Simulation summary

Calculations on cubic scandia with r2SCAN+rVV10 yield an ε(0) of 15.2. As measured, it has a static permittivity of 14 (bixbyite).
Calculations on chalcopyrite zinc tin phosphide (I-42d) (single point on the r2SCAN geometry) with RPA yield a K<sub>0</sub> of 78 GPa. Experimentally, it has a bulk modulus of 69.4 GPa (chalcopyrite, 298 K).
With RPBE, we obtain for monoclinic cobalt phosphorus trisulfide (C2/m) (remark: it relaxed far from the starting structure) an E<sub>f</sub> of -0.17 eV per atom.
Calculations on B2 nickel monoaluminide (Pm-3m) with BEEF-vdW yield an aggregate shear modulus of 72.4 GPa, an isotropic modulus of elasticity E of 188 GPa, a ν<sub>iso</sub> of 0.300, an elastic stiffness coefficient c<sub>11</sub> of 205 GPa, an elastic stiffness coefficient c<sub>12</sub> of 133 GPa and an elastic stiffness coefficient c<sub>13</sub> of 133 GPa. As measured, it has a shear modulus of 71.5 GPa (B2, 298 K), a Young's modulus of 206 GPa (B2), a Poisson's ratio of 0.307, a C11 of 212 GPa (B2, single crystal, 298 K) and a C12 of 135.4 GPa (single crystal).
Calculations on cubic aluminum (Fm-3m) with DFT (PBEsol) yield a K<sub>0</sub> of 83 GPa. Experimentally, it has a bulk modulus of 75.5 GPa (99.996% purity).
With PBE0, we obtain for Ba3MgTa2O9 (P-3m1) an ε(0) of 28.7. In the lab, it shows a static permittivity of 24.6 (hexagonal perovskite).
With vdW-DF2, we obtain for NdGaO3 (Pnma) an E<sub>f</sub> of -2.82 eV per atom.
Calculations on CrSb2 (Pnnm) with vdW-DF2 (remark: in its own antiferromagnetic order) yield a total magnetic moment per atom of 0.00 μ_B/atom. In experiments on CrSb2 (I4/mcm), the saturation moment per atom is 0.4 μB (saturation moment).